| Crystal | Symmetry | Case | Method | Result | experiment |
|---|---|---|---|---|---|
| SnSTe | Aem2 | - | HSE06 | calculated VBM–CBM gap 0.00 eV | - |
| Mg4CuZnGa2 | No. 166 | - | PET-OMat-S (machine-learned potential) | ΔE_f -0.08 eV atom⁻¹ | - |
| V2O | No. 164 | - | r2SCAN | density 6.248 g/cm^3; avg. NN distance r_NN 2.076 Å; lattice parameter a 2.679 Å; average V-site bond length (3 nearest neighbors) 2.076 Å | - |
| Mg2PbZnTe4 | Pm | +1.5% uniaxial strain along [100] | PBEsol | median energy of optical excitations 3.727 eV; strain energy per atom 0.698 meV atom⁻¹; uniaxial stress σ (positive in tension) 0.474 GPa | - |
| SrNiCoSn2 | No. 129 | - | PBEsol | volume per atom 20.1 Å³/atom | - |
| V2MoO8 | Cmm2 | - | r2SCAN | volume per atom 13.0 Å³/atom | volume 13.18 Å³/atom (diffraction) |
| WTiSn2Se8 | No. 12 | - | r2SCAN | lattice parameter a 13.07 Å; lattice constant b 7.824 Å; c 7.206 Å; density 5.923 g/cm^3; avg. NN distance r_NN 2.582 Å; conventional-cell β 123.1 deg | - |
| ZnS | No. 156 | - | Stillinger-Weber (force field) | volume per atom 19.7 Å³/atom | ZnS (10-layer polytype, P63mc): volume 19.76 Å³/atom (diffraction) |